r²SCAN+SOC predicts that cubic MoAl (0 0 1) (Fd$\bar{3}$m) (9.3 Å film) has an electron work function of 4.0 eV. DFT (PBEsol) predicts that Fe substituting for Cu in IrCuIn4 (Fmmm) (1 in 4) has an electronic density of states near the Fermi level (within about 0.4 eV) of 0.550 states/eV per atom, a spin polarization near the Fermi level of -8.78 %, a total magnetic moment per cell of 2.403 Bohr magnetons and a maximum local spin moment of 2.431 Bohr magnetons. hybrid DFT (HSE06) gives trigonal BaIrSbO$_6$ (P312) a theoretical widest gap in the density of states around E$_F$ of 2.018 eV, a theoretical energy gap between occupied and unoccupied states of 1.458 eV and a maximum local spin moment of 1.227 Bohr magnetons. DFT (r2SCAN) predicts that trigonal BaYPd$_2$Ga$_2$ (11$\bar{2}$0) (P$\bar{3}$m1) (9.0 Å film) has an avg. NN distance r$_{NN}$ of 2.735 angstrom, a slab thickness between the outermost nuclei of 6.994 angstrom and a closest atom–atom distance of 2.503 angstrom. DFT (r2SCAN) predicts that trigonal RhCo$_3$Pt$_2$ (10$\bar{1}$0) (P$\bar{3}$m1) (4.6 Å film) has an avg. NN distance r$_{NN}$ of 2.461 angstrom, a slab thickness between the outermost nuclei of 3.457 angstrom and a closest atom–atom distance of 2.380 angstrom. vdW-DF3-opt2 predicts that Se-site I (I$_\text{Se}$) (site 3 of 5) in monoclinic ordered GeS$_{0.125}$Se$_{0.875}$ (Pm) (1 in 14) has a ΔE$_{sub}$ of 0.7 eV. DFT (r2SCAN) predicts that tetragonal TiPd$_3$Zn$_2$ (P4/mmm) has a mean atomic volume of 14 A^3/atom. DFT (PBEsol) gives GdAu2In (Fm-3m) a formation energy from the elements of -0.7 eV/atom. SG4 gives Sr-site Hf (Hf$_\text{Sr}$) in trigonal Ba$_3$Sr$_2$In$_4$ (P$\bar{3}$m1) (1 in 8) an electronic density of states near the Fermi level (within about 0.4 eV) of 0.771 states/eV per atom. hybrid DFT (HSE06) predicts that hexagonal Lu$_3$NiGa$_2$Ge$_3$ (P$\bar{6}$2m) has an electronic density of states near the Fermi level (within about 0.4 eV) of 0.338 states/eV per atom. DFT (r2SCAN) gives orthorhombic Rh$_3$CuAl$_4$ (Pmmm) an electronic density of states near the Fermi level (within about 0.4 eV) of 0.346 states/eV per atom. DFT (PBEsol) gives RuCo3Ni2Cu2 (P-1) a mean atomic volume of 11 A^3/atom. MACE-MPA-0 (machine-learned potential) gives monoclinic Pb$_6$S$_2$TeSe$_3$ (Cm) a bulk modulus B$_0$ of 41 GPa. r²SCAN+rVV10 gives orthorhombic CaMgGe$_4$O$_{10}$ (Pmc2$_1$) (remark: doubtful: it includes the strain energy of another functional's geometry) a mixing enthalpy with respect to Pbam CaGe$_2$O$_5$ and Pbam MgGe$_2$O$_5$ of 8.570 meV atom⁻¹. DFT (r2SCAN) predicts that In-site Pb (Pb$_\text{In}$) in tetragonal CuInTe$_2$ (copper indium ditelluride) (I$\bar{4}$2d) (1 in 8) has a theoretical energy gap between occupied and unoccupied states of 0.000 eV. SG4 gives the (100) surface of Y2Pd2Cu3 (C2/m) (13.3 Å film) an electronic density of states near the Fermi level (within about 0.2 eV) of 0.518 states/eV per atom. DFT (r2SCAN) predicts that rhombohedral LuTlS$_2$ (R$\bar{3}$m) has a unit cell dimension a of 3.929 angstrom and a c-axis lattice parameter of 22.54 angstrom. In the lab, it shows a = 3.98, c = 22.59 Å (alpha-NaFeO2 type). BEEF-vdW gives orthorhombic CoPd$_2$Ni$_5$ (0 0 1) (Immm) (15.0 Å film) an electronic density of states near the Fermi level (within about 0.2 eV) of 1.371 states/eV per atom, a spin polarization near the Fermi level of -74.52 % and a maximum local spin moment of 1.729 Bohr magnetons. DFT (r2SCAN) gives orthorhombic MnCuPt$_8$Pd$_6$ (Cmmm) an electronic density of states near the Fermi level (within about 0.4 eV) of 1.064 states/eV per atom, a spin polarization near the Fermi level of 2.24 % and a maximum local spin moment of 4.009 Bohr magnetons. SOGGA predicts that orthorhombic Hf$_2$ZrIn$_3$ (0 1 0) (Cmmm) (13.1 Å film) has an electronic density of states near the Fermi level (within about 0.2 eV) of 0.705 states/eV per atom. AM05 predicts that α-AgGaO2 (R-3m) has a theoretical widest gap in the density of states around E$_F$ of 0.656 eV and a theoretical energy gap between occupied and unoccupied states of 0.656 eV. When AgGaO2 (R-3m) is measured, the optical gap is 2.4 eV (powder, optical onset). DFT (r2SCAN) predicts that monoclinic Al$_3$In$_2$GaN$_2$As$_4$ (Cm) has a formation energy from the elements of -0.3 eV/atom. MS1 predicts that ZrSnPtSe4S2 (Cm) has a CBM effective mass of 0.82 m_e. RS-DDH predicts that monoclinic PbMn$_2$I$_6$ (C2/m) has a theoretical widest gap in the density of states around E$_F$ of 3.540 eV, a theoretical energy gap between occupied and unoccupied states of 3.540 eV and a maximum local spin moment of 4.691 Bohr magnetons.